Simulation summary

HSE12 predicts that Ti3Ir2NiIn2Al (Amm2) has a density of electronic states g(E) within roughly 0.2 eV on either side of the Fermi level of 0.088 states/eV per atom. LDA predicts that trigonal SrMgAu<sub>2</sub>Ge<sub>2</sub> (P-3m1, #164) has a cell volume per atom of 20.2 Å^3/atom. r²SCAN gives a neutral Sc vacancy in Sc2TiPt9 (P4/mmm) (24-atom cell, from the pure elements) a defect formation energy of 5.41 eV. GGA-PBEsol predicts that tetragonal MgTiNi (P4/nmm, #129) has a density of electronic states g(E) within roughly 0.2 eV on either side of the Fermi level of 0.827 states/eV per atom, a Hill-averaged shear modulus G<sub>H</sub> of 42.82 GPa, a Young's modulus (Voigt–Reuss–Hill average) of 109.1 GPa, a C11 of 142.8 GPa, a C12 of 51.15 GPa and a C13 of 62.65 GPa. PET-OMAD-S (machine-learned potential) predicts that the neutral point defect C<sub>As</sub> in trigonal TiNbCAs (P-3m1, #164) (32-atom cell, from the pure elements) has a defect formation energy of 2.39 eV. HSEsol+SOC gives a two-dimensional (2D) nanosheet of rhombohedral Sr<sub>2</sub>TeBr<sub>2</sub> (R-3m, #166) (2 layers) (remark: doubtful: the result may owe much to the strain of another method's geometry) a computed energy band gap of 3.39 eV. GGA-PBEsol gives tetragonal K<sub>2</sub>MoOF<sub>5</sub> (I4mm, #107) a cell volume per atom of 16.7 Å^3/atom. r2SCAN+D3(BJ)-ATM gives the point defect Cd<sub>Sb</sub> (site 2 of 3) in orthorhombic Ba<sub>2</sub>Rh<sub>3</sub>PdSb<sub>4</sub> (C222, #21) (1 in 12) a density of electronic states g(E) within roughly 0.4 eV on either side of the Fermi level of 0.614 states/eV per atom. GGA-PBEsol gives Li2RhGa (F-43m) a cell volume per atom of 13.1 Å^3/atom. Measurements on it find a volume of 13.72 Å³/atom (diffraction). GGA-PBEsol predicts that the point defect Zr<sub>Zn</sub> (site 2 of 2) in 4H-ZnS (1 in 16) (remark: doubtful: the moment doesn't fit the electron count, so bands are partly filled on this k-mesh) has a computed width of the largest electronic gap close to E<sub>F</sub> of 2.089 eV and a computed electronic gap between occupied and empty levels of 0.000 eV. When undoped ZnS (4H, P63mc) is measured, the band gap is 3.85 eV. r²SCAN predicts that monoclinic ordered AgAl<sub>0.5</sub>Ga<sub>0.5</sub>S<sub>2</sub> (C2, #5) has a computed energy band gap of 2.03 eV. r²SCAN predicts that the triclinic Au<sub>3</sub>Ge<sub>2</sub> (010) surface (P-1, #2) (10.5 Å film) has a surface formation energy of 0.52 J/m². GGA-PBEsol gives the (10-11) surface of Au4InGa2 (R-3m) (3.6 Å film) a density of electronic states g(E) within roughly 0.2 eV on either side of the Fermi level of 0.350 states/eV per atom. r²SCAN predicts that tetragonal Fr<sub>2</sub>CuF<sub>5</sub> (P4/mmm, #123) has a density of electronic states g(E) within roughly 0.4 eV on either side of the Fermi level of 0.247 states/eV per atom and a spin polarization near the Fermi level of 46.35 %. r²SCAN gives hexagonal SrAuSi (P6<sub>3</sub>/mmc, #194) a length of lattice vector a of 4.272 Å and a unit cell dimension c of 9.325 Å. MACE-MPA-0 (machine-learned potential) gives the point defect P<sub>C</sub> in tetragonal YRu<sub>2</sub>Zn<sub>2</sub>C (P4/mmm, #123) (1 in 4) an energy of substitution of -1.21 eV.